DFT results

| formula | space group | system | method | remark | magnetization M [Bohr magnetons per atom] | measured |
|---|---|---|---|---|---|---|
| CrOCl | Pmmn | sheet, 1 layer | vdW-DF-C09 | - | 1.00 | - |
| L12 Fe3Ge | - | (111) facet, d_slab = 6.3 Å | r²SCAN | - | 1.95 | - |
| manganese phosphide | - | thin (100)-oriented layer, roughly 8 angstroms thick | PBEsol | - | 0.82 | - |
| manganese bismuth | P63/mmc | - | WC | - | 1.75 | saturation moment per atom 2.05 μB (5 K, SQUID magnetometry) |
| α-sodium ferrite | - | (11-20) facet, d_slab = 9.2 Å | PBE | not the ground state | 1.08 | - |
| LiCoF4 | P21/c | - | r²SCAN | not the ground state | 0.67 | - |
| WVO4 | Cmmm | (010) surface, 10.3 Å film | PBE | - | 0.37 | - |
| MnCu5 | P2/m | (001) facet, d_slab = 6.3 Å | PBEsol | - | 0.66 | - |
| CrCo2Si | Fm-3m | (110) surface, 7.9 Å film | PBEsol | - | 0.63 | - |
| CoCuAl2 | P4/mmm | - | PBEsol | - | 0.10 | - |
| rock-salt holmium bismuthide | - | - | WC | - | 1.86 | - |
| Ni | Fm-3m | (111) surface, 10.0 Å film | AM05 | - | 0.64 | - |
| Cr2SbTe | P-6m2 | - | PBEsol | - | 1.51 | - |
| CaMnSi | P4/nmm | (100) surface, 7.9 Å film | PBE | - | 0.71 | - |
| Rh | - | (110) film, about 8 Å thick, with Ni for the outermost Rh | LDA | - | 0.28 | - |
| GdCuAs2 | P4/nmm | - | r²SCAN | - | 1.74 | - |